Calculated properties

In the lab, RbSb (P212121) shows a formation enthalpy of -100 kJ/mol (298.15 K, National Bureau of Standards selected value). With the RPA on formation and cohesion (on r2SCAN's orbitals), we obtain for RbSb in P2_12_12_1, No. 19 a RPA energy of formation ΔE_f of -0.53 eV/atom.

With the RPA on formation and cohesion (on r2SCAN's orbitals), we obtain for B3PS2 in R3m a RPA energy of formation ΔE_f of -0.48 eV/atom and a RPA atomization energy per atom of 4.74 eV/atom.

In experiments on BaSiF6 (R-3m), the formation enthalpy is -2952 kJ/mol. With the RPA on formation and cohesion (on r2SCAN's orbitals), we obtain for BaSiF6 (barium hexafluorosilicate) in R-3m, No. 166 a RPA energy of formation ΔE_f of -3.78 eV/atom and a RPA atomization energy per atom of 5.11 eV/atom.

Calculations on C8HS in P1 with the RPA on formation and cohesion (on r2SCAN's orbitals) yield a RPA energy of formation ΔE_f of 0.00 eV/atom and a RPA atomization energy per atom of 6.19 eV/atom.

With the RPA on formation and cohesion (on r2SCAN's orbitals), we obtain for Y2O2(CN2) in P-3m1 a RPA energy of formation ΔE_f of -2.36 eV/atom and a RPA atomization energy per atom of 6.66 eV/atom.

Calculations on CO2 in P42/mnm with the RPA on formation and cohesion (on r2SCAN's orbitals) yield a RPA energy of formation ΔE_f of -1.38 eV/atom and a RPA atomization energy per atom of 5.39 eV/atom.

With the RPA on formation and cohesion (on r2SCAN's orbitals), we obtain for YMg2Pt in Cmcm, No. 63 a RPA energy of formation ΔE_f of -0.69 eV/atom and a RPA atomization energy per atom of 3.84 eV/atom.

In experiments on YAs (Fm-3m), the formation enthalpy is -77.4 kcal/mol (NaCl structure) and the cohesive energy is 1043 kJ/mol, or 5.405 eV per atom (heats of formation). Calculations on rock salt yttrium arsenide with the RPA on formation and cohesion (on r2SCAN's orbitals) yield a RPA energy of formation ΔE_f of -1.73 eV/atom and a RPA atomization energy per atom of 5.27 eV/atom.

With the RPA on formation and cohesion (on r2SCAN's orbitals), we obtain for YPdGe in Imm2 a RPA energy of formation ΔE_f of -1.04 eV/atom and a RPA atomization energy per atom of 4.95 eV/atom.

With the RPA on formation and cohesion (on r2SCAN's orbitals), we obtain for MgPt3O6 in Cmmm, No. 65 a RPA energy of formation ΔE_f of -1.06 eV/atom and a RPA atomization energy per atom of 4.35 eV/atom.

Calculations on chalcopyrite zinc silicon nitride with the RPA on formation and cohesion (on r2SCAN's orbitals) yield a RPA energy of formation ΔE_f of -0.92 eV/atom and a RPA atomization energy per atom of 4.70 eV/atom.

With the RPA on formation and cohesion (on r2SCAN's orbitals), we obtain for Y2Rh3AuHg2 in Pmmm a RPA energy of formation ΔE_f of -0.60 eV/atom and a RPA atomization energy per atom of 4.30 eV/atom.

Calculations on Si2O3Se in Ima2, No. 46 with the RPA on formation and cohesion (on r2SCAN's orbitals) yield a RPA energy of formation ΔE_f of -2.36 eV/atom and a RPA atomization energy per atom of 5.47 eV/atom.

With the RPA on formation and cohesion (on r2SCAN's orbitals), we obtain for SrLa3Y3HfO12 in P1, No. 1 a RPA energy of formation ΔE_f of -3.72 eV/atom.

Calculations on Cu2AtI in I-42d with the RPA on formation and cohesion (on r2SCAN's orbitals) yield a RPA energy of formation ΔE_f of -0.23 eV/atom and a RPA atomization energy per atom of 2.47 eV/atom.

With the RPA on formation and cohesion (on r2SCAN's orbitals), we obtain for SbO(AsO4) in C2/c, No. 15 a RPA energy of formation ΔE_f of -1.44 eV/atom and a RPA atomization energy per atom of 3.99 eV/atom.

Calculations on CuSiP2 in I-42d, No. 122 with the RPA on formation and cohesion (on r2SCAN's orbitals) yield a RPA energy of formation ΔE_f of -0.10 eV/atom and a RPA atomization energy per atom of 3.70 eV/atom.

With the RPA on formation and cohesion (on r2SCAN's orbitals), we obtain for Ca2Sn (dicalcium stannide) in Pnma, No. 62 (remark: from white Sn) a RPA energy of formation ΔE_f of -0.72 eV/atom.

With the RPA on formation and cohesion (on r2SCAN's orbitals), we obtain for YPtAl in P-6m2, No. 187 a RPA energy of formation ΔE_f of -1.06 eV/atom and a RPA atomization energy per atom of 5.42 eV/atom.

With the RPA on formation and cohesion (on r2SCAN's orbitals), we obtain for MnSc2N3 in C2/m, No. 12 (remark: from α-Mn) a RPA energy of formation ΔE_f of -1.50 eV/atom.

Calculations on B2As in C2/m, No. 12 with the RPA on formation and cohesion (on r2SCAN's orbitals) yield a RPA energy of formation ΔE_f of -0.15 eV/atom and a RPA atomization energy per atom of 4.82 eV/atom.

With the RPA on formation and cohesion (on r2SCAN's orbitals), we obtain for BaLa2SnTe2 in P-3m1 (remark: from white Sn) a RPA energy of formation ΔE_f of -1.55 eV/atom.

Calculations on Ba2AlAtO6 in Fm-3m, No. 225 with the RPA on formation and cohesion (on r2SCAN's orbitals) yield a RPA energy of formation ΔE_f of -2.29 eV/atom and a RPA atomization energy per atom of 4.57 eV/atom.

With the RPA on formation and cohesion (on r2SCAN's orbitals), we obtain for BaLaYHfO6 in P2_1, No. 4 a RPA energy of formation ΔE_f of -3.70 eV/atom.